First-principles data

HfAl4C4 (P-3m1), pH: 7 by a Pourbaix diagram (r²SCAN, with tabulated energies of ions and oxides) -> driving force to decompose in water at pH 7 and 0 V 2.56 eV per atom, share of its atoms other than O and H that dissolve or leave as gas at pH 7 and 0 V 44 %, volume of the solids with oxygen that it turns into at pH 7 and 0 V, over its own 2.1
ThCr2Si2-type Co2LaSi2, pH: 7 by a Pourbaix diagram (r²SCAN, with tabulated energies of ions and oxides) -> driving force to decompose in water at pH 7 and 0 V 2.26 eV per atom, share of its atoms other than O and H that dissolve or leave as gas at pH 7 and 0 V 100 %, volume of the solids with oxygen that it turns into at pH 7 and 0 V, over its own 0.0
Zr4Sc5N10 (C2/m), pH: 7 by a Pourbaix diagram (r²SCAN, with tabulated energies of ions and oxides) -> driving force to decompose in water at pH 7 and 0 V 1.41 eV per atom, share of its atoms other than O and H that dissolve or leave as gas at pH 7 and 0 V 53 %, volume of the solids with oxygen that it turns into at pH 7 and 0 V, over its own 1.3
Fe5B3 (I4/mcm), pH: 7 by a Pourbaix diagram (r²SCAN, with tabulated energies of ions and oxides) -> driving force to decompose in water at pH 7 and 0 V 1.19 eV per atom, share of its atoms other than O and H that dissolve or leave as gas at pH 7 and 0 V 100 %, volume of the solids with oxygen that it turns into at pH 7 and 0 V, over its own 0.0
InMg16Ba2 (R3m), pH: 7 by a Pourbaix diagram (r²SCAN, with tabulated energies of ions and oxides) -> driving force to decompose in water at pH 7 and 0 V 4.06 eV per atom, share of its atoms other than O and H that dissolve or leave as gas at pH 7 and 0 V 95 %, volume of the solids with oxygen that it turns into at pH 7 and 0 V, over its own 0.1
Co3S4 (Fd-3m), pH: 7, window: potential by a Pourbaix diagram (r²SCAN, with tabulated energies of ions and oxides) -> driving force to decompose in water at pH 7 and 0 V 0.00 eV per atom, share of its atoms other than O and H that dissolve or leave as gas at pH 7 and 0 V 0.00 %, volume of the solids with oxygen that it turns into at pH 7 and 0 V, over its own 0.0, lowest potential at which it is stable in water of pH 7 -0.06 V, highest potential at which it is stable in water of pH 7 0.25 V
MgZn2-type Mg2Ba, pH: 7 by a Pourbaix diagram (r²SCAN, with tabulated energies of ions and oxides) -> driving force to decompose in water at pH 7 and 0 V 4.50 eV per atom, share of its atoms other than O and H that dissolve or leave as gas at pH 7 and 0 V 100 %, volume of the solids with oxygen that it turns into at pH 7 and 0 V, over its own 0.0
Li2NiIn8 (P4/mmm), pH: 7 by a Pourbaix diagram (r²SCAN, with tabulated energies of ions and oxides) -> driving force to decompose in water at pH 7 and 0 V 0.86 eV per atom, share of its atoms other than O and H that dissolve or leave as gas at pH 7 and 0 V 18 %, volume of the solids with oxygen that it turns into at pH 7 and 0 V, over its own 2.1